monoclinic TaNb2VO10 (Pm), uniaxial strain ∥ [100]: -1.5% by DFT-PBEsol → lattice constant a 3.866 Å, lattice constant b 3.780 Å, lattice constant c 12.70 Å, density 5.172 g/cm³, mean distance to the nearest neighbour 1.835 Å, shortest distance from Ta to its first shell of neighbours 1.891 Å
InGaNSb (Pmc21), -2% uniaxial strain along [001] by DFT (r2SCAN) → lattice constant a 3.992 Å, lattice constant b 6.966 Å, lattice constant c 6.063 Å, density 6.309 g/cm³, mean distance to the nearest neighbour 2.198 Å, shortest distance from Sb to its first shell of neighbours 2.629 Å
tetragonal NiSi3P4 (I-42m), at a pressure of 2 GPa by DFT-PBE → lattice constant a 5.174 Å, lattice constant c 10.37 Å, density 3.192 g/cm³, mean distance to the nearest neighbour 2.200 Å, shortest distance from Ni to its first shell of neighbours 2.156 Å, longest distance from Ni to its first shell of neighbours 2.156 Å; vs expt.: NiSi3P4 (I-42m) at ambient pressure: a = 5.16, c = 10.35 Å (diffraction)
rhombohedral Li7NbO6 (R3) by DFT-PBEsol → lattice constant a 5.521 Å, lattice constant c 14.54 Å, density 3.084 g/cm³, mean distance to the nearest neighbour 1.919 Å
TaAl (P4/mmm), +1% uniaxial strain along [001] by DFT-PBEsol → lattice constant a 2.796 Å, lattice constant c 4.213 Å, density 10.49 g/cm³, mean distance to the nearest neighbour 2.796 Å, shortest distance from Ta to its first shell of neighbours 2.796 Å, longest distance from Ta to its first shell of neighbours 2.889 Å
monoclinic Ag3Au2InSn2 (Pm), uniaxial strain ∥ [001]: -0.8% by DFT (r2SCAN) → lattice constant a 5.674 Å, lattice constant b 4.195 Å, lattice constant c 7.061 Å, density 10.72 g/cm³, mean distance to the nearest neighbour 2.829 Å, shortest distance from Ag to its first shell of neighbours 2.810 Å
monoclinic BaPSe3 (P21/c), uniaxial strain ∥ [001]: +0.8% by DFT-PBE → lattice constant a 7.138 Å, lattice constant b 8.102 Å, lattice constant c 12.58 Å, density 4.458 g/cm³, mean distance to the nearest neighbour 2.439 Å, shortest distance from P to its first shell of neighbours 2.203 Å; vs expt.: BaPSe3 (P21/c): a = 7.046 Å (single crystal, single-crystal X-ray diffraction, on the paper's own axes)
tetragonal NaMnSb (P4/nmm), uniaxial strain ∥ [110]: +2% by DFT-PBEsol → lattice constant a 4.350 Å, lattice constant c 7.364 Å, density 4.761 g/cm³, mean distance to the nearest neighbour 2.857 Å, shortest distance from Sb to its first shell of neighbours 2.691 Å, longest distance from Sb to its first shell of neighbours 2.691 Å; vs expt.: unstrained NaMnSb (Cu2Sb type, P4/nmm): density = 4.39 g/cm³ (measured density); unstrained NaMnSb (P4/nmm): a = 4.478, c = 7.555 Å (neutron powder diffraction)
orthorhombic NbSe2F (Amm2), at a pressure of 6 GPa by DFT-PBEsol → lattice constant a 4.010 Å, lattice constant b 9.748 Å, lattice constant c 9.737 Å, density 4.710 g/cm³, mean distance to the nearest neighbour 2.225 Å, shortest distance from Se to its first shell of neighbours 2.375 Å
Ge2SSe, sheet, +4% uniaxial strain along a shortest lattice vector by DFT-PBEsol → lattice constant a 4.002 Å, lattice constant b 3.928 Å, mean distance to the nearest neighbour 2.431 Å, height between the outermost atoms 2.494 Å, shortest distance from Se to its first shell of neighbours 2.502 Å, longest distance from Se to its first shell of neighbours 2.690 Å
BaPbO3 (Imma), -0.5% uniaxial strain along [100] by DFT (r2SCAN) → lattice constant a 6.022 Å, lattice constant b 8.554 Å, lattice constant c 6.138 Å, density 8.246 g/cm³, mean distance to the nearest neighbour 2.277 Å, shortest distance from Pb to its first shell of neighbours 2.174 Å; vs expt.: BaPbO3 (Imma): a = 6.007, b = 8.476, c = 6.063 Å (diffraction, on the paper's own axes); unstrained BaPbO3 (perovskite, Pm-3m): density = 8.3 g/cm³
CoAuC2Se2 (Pc) by DFT-PBE → lattice constant a 5.424 Å, lattice constant b 5.626 Å, lattice constant c 5.414 Å, density 8.804 g/cm³, mean distance to the nearest neighbour 1.997 Å, β of the conventional cell 90.99 °
orthorhombic RuCuAl2 (Amm2), (001)-plane biaxial strain: -1% by DFT-PBEsol → lattice constant a 2.997 Å, lattice constant b 5.894 Å, lattice constant c 17.64 Å, density 6.989 g/cm³, mean distance to the nearest neighbour 2.539 Å, shortest distance from Cu to its first shell of neighbours 2.568 Å
LiGaO2 (Pna21), -1% biaxial strain in the (010) plane by DFT-PBE → lattice constant a 5.408 Å, lattice constant b 6.493 Å, lattice constant c 5.035 Å, density 4.082 g/cm³, mean distance to the nearest neighbour 1.898 Å, shortest distance from Li to its first shell of neighbours 1.985 Å; vs expt.: LiGaO2 (beta, orthorhombic, Pna21): a = 5.406, b = 6.38, c = 5.013 Å (Pna2_1 setting, X-ray powder diffraction, on the paper's own axes); unstrained LiGaO2 (orthorhombic, class 2mm, Pna21): density = 4.19 g/cm³
tetragonal CsKCr2F8 (P4/nmm) by PBE+U → lattice constant a 7.735 Å, lattice constant c 6.456 Å
trigonal Sn2SSe3 (P3m1), at a pressure of 4.5 GPa by PBE+D3(BJ) → lattice constant a 3.736 Å, lattice constant c 11.10 Å, density 6.269 g/cm³, mean distance to the nearest neighbour 2.653 Å, shortest distance from Sn to its first shell of neighbours 2.594 Å, longest distance from Sn to its first shell of neighbours 2.688 Å
monoclinic FeCo4 (C2/m), uniaxial strain ∥ [100]: +3% by DFT-PBEsol → lattice constant a 8.386 Å, lattice constant b 2.462 Å, lattice constant c 6.051 Å, density 9.035 g/cm³, mean distance to the nearest neighbour 2.426 Å, shortest distance from Fe to its first shell of neighbours 2.462 Å
β-Sb2Te3 by PBE+D3(BJ) → lattice constant a 15.15 Å, lattice constant b 4.242 Å, lattice constant c 9.629 Å, density 6.745 g/cm³, mean distance to the nearest neighbour 2.895 Å, β of the conventional cell 94.65 °; vs expt.: Sb2Te3 (R-3m): density = 6.52 g/cm³
RbAuSe (Cmcm), +0.8% biaxial strain in the (100) plane by DFT-PBEsol → lattice constant a 6.758 Å, lattice constant b 8.425 Å, lattice constant c 6.846 Å, density 6.158 g/cm³, mean distance to the nearest neighbour 2.758 Å, shortest distance from Se to its first shell of neighbours 2.424 Å; vs expt.: RbAuSe (Cmcm): a = 6.782, b = 8.332, c = 6.744 Å (diffraction, on the paper's own axes)
trigonal MnVCS (P3m1), (0001)-plane biaxial strain: -1.2% by DFT-PBEsol → lattice constant a 2.891 Å, lattice constant c 11.39 Å, density 6.043 g/cm³, mean distance to the nearest neighbour 2.125 Å, shortest distance from C to its first shell of neighbours 2.005 Å, longest distance from C to its first shell of neighbours 2.113 Å
4H-ZnS (P63mc), (0001)-plane biaxial strain: -0.8% by DFT-PBEsol → lattice constant a 3.756 Å, lattice constant c 12.46 Å, density 4.250 g/cm³, mean distance to the nearest neighbour 2.311 Å, shortest distance from S to its first shell of neighbours 2.310 Å, longest distance from S to its first shell of neighbours 2.321 Å; vs expt.: unstrained ZnS (4H, P63mc): a = 3.82, c = 12.48 Å; unstrained ZnS (phase not stated): density = 4 g/cm³ (powder, typical pigment grade)
monoclinic Al4AsSb3 (Cm), (010)-plane biaxial strain: -1.5% by DFT-PBEsol → lattice constant a 13.96 Å, lattice constant b 4.325 Å, lattice constant c 7.291 Å, density 4.201 g/cm³, mean distance to the nearest neighbour 2.549 Å, shortest distance from Al to its first shell of neighbours 2.451 Å
YNbO4 (P21) by DFT (r2SCAN) → lattice constant a 5.196 Å, lattice constant b 5.193 Å, lattice constant c 5.380 Å, density 5.676 g/cm³, β of the conventional cell 97.84 °, longest distance from O to its first shell of neighbours 2.405 Å; vs expt.: YNbO4 (C2/c): density = 5.52 g/cm³
Hf3S3Te2Se (P31m), -2% uniaxial strain along [11-20] by PBE+D3(BJ) → lattice constant a 6.417 Å, lattice constant c 6.204 Å, density 7.338 g/cm³, mean distance to the nearest neighbour 2.611 Å, shortest distance from S to its first shell of neighbours 2.516 Å, longest distance from S to its first shell of neighbours 2.538 Å